Simulation summary

Q: What does PBE0 give for MnAl2O4 spinel (space group Fd-3m)?
A: The incompressibility is 201 GPa.
When it is measured, the bulk modulus is 200 GPa (single crystal, Brillouin scattering).

Task: estimate the PBE+D3 result for MnGa4 (space group Im-3m).
Answer: volume per atom 17.0 Å3/atom

Task: estimate the BEEF-vdW result for RbCoF3 (space group Pm-3m).
Answer: a-axis lattice constant 4.236 Å
Experimentally, RbCoF3 (Pm-3m) has a = 4.138 Å (cubic perovskite, 298 K).

Task: estimate the r²SCAN+D4 result for zincblende AlP (space group F-43m).
Answer: incompressibility 92 GPa
In the lab, AlP (F-43m) shows a bulk modulus of 95 GPa.

Task: estimate the BLYP result for Sr3Cr2O8 (space group R-3m).
Answer: volume per atom 14.8 Å3/atom
Experiment gives it a volume of 13.89 Å³/atom (diffraction).

Task: estimate the MACE-MPA-0 (a learned potential that was trained on PBE), at its own relaxed structure and not DFT's result for CrB-type ZrPd.
Answer: volume per atom 19.3 Å3/atom

Q: What does r²SCAN0 give for Rb3Ta2AsS11 (space group Cc) (using the r2SCAN-rVV10 relaxed structure)?
A: The calculated min. direct gap is 3.73 eV.
Measurements on it find an optical gap of 2.21 eV (powder, electronic absorption spectroscopy).

Task: estimate the GGA-PBE result for Bi6Cu3S10I (space group Pnma).
Answer: volume per atom 24.7 Å3/atom
Measurements on it find a volume of 23.98 Å³/atom (296 K, diffraction).

Task: estimate the vdW-DF3-opt2 result for cubic Laves phase CeAl2.
Answer: volume per atom 20.7 Å3/atom
As measured, it has a volume of 21.74 Å³/atom (diffraction).

Task: estimate the an optimally tuned hybrid with spin-orbit coupling result for α-Bi2O3 (space group P21/c) (r²SCAN-relaxed geometry).
Answer: calculated bandgap 3.27 eV
Experiment gives it a band gap of 2.8 eV (approximate).

Task: estimate the rVV10 result for V5Ge3 (space group I4/mcm).
Answer: spin magnetic moment of V 0.00 μB

Task: estimate the AM05 result for CsCl-type RuAl.
Answer: volume per atom 13.2 Å3/atom
In the lab, RuAl (Pm-3m) shows a volume of 13.39 Å³/atom (diffraction).

Q: What does PET-OMAD, Reuss's bound at 300 K, on a structure that the potential relaxed and DFT didn't give for pyrite FeS2?
A: The incompressibility is 157 GPa.
Measurements on it find a bulk modulus of 139.5 GPa (pyrite, 298 K).

Task: estimate the r²SCAN result for Cr23C6 (space group Fm-3m).
Answer: volume per atom 10.6 Å3/atom
When it is measured, the volume is 10.41 Å³/atom (diffraction).

Q: What does vdW-DF2 give for YAu3 (space group Pmmn)?
A: The volume per atom is 22.7 Å3/atom.

Q: What does QSGW give for gamma-Ge3N4 (r²SCAN-relaxed geometry)?
A: The calculated bandgap is 4.33 eV.

Task: estimate the BLYP result for Na3MoO4Cl (space group P4/nmm).
Answer: a-axis lattice constant 7.646 Å and c-axis length 5.450 Å
In experiments on it, a = 7.494, c = 5.341 Å (296 K, diffraction).

Task: estimate the B3LYP result for SrBi2Nb2O9 (space group Cmc21).
Answer: ΔH_f -2.47 eV/atom

Q: What does PBE+D3 give for antifluorite Li2O?
A: The elastic stiffness coefficient c33 is 220 GPa, the elastic stiffness coefficient c44 is 68.2 GPa and the elastic stiffness coefficient c66 is 68.2 GPa.
Measurements on it find a C44 of 59 GPa (300 K, inelastic neutron scattering).

Task: estimate the PBE+D3 result for wolframite-type MgWO4 (space group P2/c).
Answer: static relative permittivity 14.0
Experimentally, MgWO4 (P2/c) has a static permittivity of 18 (298 K, component eps11, 5-500 kHz).

Q: What does optB86b-vdW give for ZnCr2O4 (space group Fd-3m)?
A: The ΔH_f is -2.02 eV/atom.
As measured, it has a formation enthalpy of -1548.1 kJ/mol (298 K).

Task: estimate the HSE06+D3 result for anatase (TiO2).
Answer: volume per atom 11.1 Å3/atom
As measured, it has a volume of 11.35 Å³/atom (298 K, diffraction).

Q: What does BLYP give for spinel ZnFe2O4 (remark: the highest polar mode's)?
A: The transverse optical phonon frequency at the Γ point is 443 cm-1.

Task: estimate the GGA-PBE result for ZrB12 (space group Fm-3m).
Answer: elastic stiffness coefficient c33 435 GPa, elastic stiffness coefficient c44 253 GPa and elastic stiffness coefficient c66 253 GPa
Experiment gives it a C44 of 265 GPa (low-temperature measurement).